| Crystal | Space group | System | Functional | Remark | Result | observed |
|---|---|---|---|---|---|---|
| Ni6SiS2 | I4mm | Al_Si defect, substituted fraction x = 1/4 | PBEsol | - | DOS within ~0.4 eV of EF 0.617 states/eV per atom | - |
| Rb3IrO4 | I4/mmm | Pt_Ir defect, substituted fraction x = 1/4 | r2SCAN | doubtful: the cells may be in different spin or electronic states, so their differences needn't come from the stated change | total magnetic moment per cell 3 Bohr magnetons | - |
| CsAgSe4 | P2_12_12_1 | - | PBEsol | - | unit cell dimension a 5.711 Å; lattice constant b 8.910 Å; c lattice constant 13.90 Å; mass per unit volume 5.228 g/cc; ⟨dNN⟩ 2.618 Å; shortest nearest-neighbor distance 2.385 Å | a = 5.855, b = 9.09, c = 13.885 Å (diffraction, on the paper's own axes) |
| MgNi2Si2 | - | film, in (100) orientation,, approximately 11 Å thick, indexed in the ordered unit cell, with Cd on the outermost Mg sites | HSE06 | - | computed bandgap energy 0.0 eV | - |
| Ag2Ga2SSe3 | C2 | - | HISS | - | computed smallest valence-to-conduction band gap at the same k-point 2.043 eV | - |
| Ga2AlN3 | P-4m2 | C_N defect (site 1 of 3), substituted fraction x = 1/24 | HSE06 | doubtful | computed largest eigenvalue gap in the neighborhood of the Fermi level 2.307 eV; total magnetic moment per cell 1 Bohr magnetons; largest local spin magnetic moment μ_spin 0.310 Bohr magnetons | Ga2AlN3 (alloy, P63mc): band gap = 4.09 eV (film, photoluminescence peak) |
| Sr2Pd4PSb3 | P-4m2 | Cd substituting for Sb (4-fold site), 1 in 12 | r2SCAN | - | substitution energy 0.6 eV | - |
| Ca2Cu4ZnGe3 | P-4m2 | Zn_Ca[0] defect, 30-atom host supercell, chemical potentials taken from the elemental phases | PBEsol | - | formation enthalpy 3.1 eV | - |
| SrAgCu2Sb2 | P-3m1 | (10-10) slab, 3.8-Å-thick slab | r2SCAN | - | ⟨dNN⟩ 2.654 Å; slab thickness d between the centres of the outermost atoms 2.554 Å; shortest nearest-neighbor distance 2.496 Å | - |
| SrSm2Al2O7 | I4/mmm | - | MACE-MPA-0 (machine-learned potential) | - | Hill shear modulus 103.8 GPa; VRH-averaged elastic modulus E 259.6 GPa; elastic stiffness c11 283.9 GPa; elastic stiffness c12 100.6 GPa; elastic stiffness c13 131.6 GPa; elastic stiffness c33 269.0 GPa | shear modulus = 109.1 GPa (polycrystal, sound velocity), Young's modulus = 252.3 GPa (polycrystal, 94.8% dense, sound velocity) |
| stannite Ag2ZnSnTe4 | - | Sb_Sn defect, substituted fraction x = 1/4 | PBEsol | - | computed ε(lowest unoccupied) − ε(highest occupied) 0.000 eV | - |
| cubic antiperovskite Ba3SnO | - | Ge_Sn defect, substituted fraction x = 1/7 | PET-MAD-S 1.6 (machine-learned potential) | - | substitution energy 0.8 eV | - |
| α-phosphorus(V) nitride | C2/c | Ge_P defect (site 1 of 2), substituted fraction x = 1/12 | PBEsol+D3(BJ) | doubtful: the moment doesn't fit the electron count, so bands are partly filled on this k-mesh | total magnetic moment per cell 0.875 Bohr magnetons; largest local spin magnetic moment μ_spin 0.083 Bohr magnetons | - |
| NiAuIn2 | P-3m1 | (11-20) slab, 4.2-Å-thick slab | HISS | doubtful: it includes the strain energy of another functional's geometry | surface energy 1.0 J m⁻² | - |
| InGaS3 | P6_1 | Zn_Ga defect, substituted fraction x = 1/6 | PET-OMAD-S (machine-learned potential) | - | substitution energy 0.9 eV | - |
| ordered Sr0.5Ca0.5Te2 | P4/nbm | (100) slab, 13.7-Å-thick slab | r2SCAN | - | ionization energy 4.9 eV | - |
| LaAlF6 | Fm-3m | - | HISS | doubtful | orientationally averaged effective hole mass (harmonic average) 5.970 m0 | - |
| Ba2TiSnO6 | Amm2 | Sr_Ba defect, substituted fraction x = 1/6 | r2SCAN+rVV10 | - | computed largest eigenvalue gap in the neighborhood of the Fermi level 2.989 eV; computed ε(lowest unoccupied) − ε(highest occupied) 2.989 eV | - |
| ThCuAsO | P4/nmm | (100) slab, 7.9-Å-thick slab | PBEsol | - | work function Φ 3.2 eV | - |
| Mo2PtC | P-3m1 | - | PBEsol | without LO-TO splitting | highest phonon wavenumber at q = 0 (without LO–TO splitting) 684 cm^-1 | - |
| Pd3Ag5 | Cmmm | Au substituting for Ag (site 2 of 3), 1 in 20 | r2SCAN | - | substitution energy -0.2 eV | - |
| TaNbMoMn | F-43m | Mn_Mo[0] defect, periodic cell with 32 atoms | r2SCAN | - | DOS within ~0.4 eV of EF 0.666 states/eV per atom | - |
| Hf2TiSe4Te2 | Cm | sheet, 1 layer | optB88-vdW | doubtful | work function Φ 5.1 eV | - |
| Na2BaSiSe4 | I-42m | - | PET-OMat-S+D3(BJ) (machine-learned potential) | - | ΔHf -1.2 eV atom⁻¹ | - |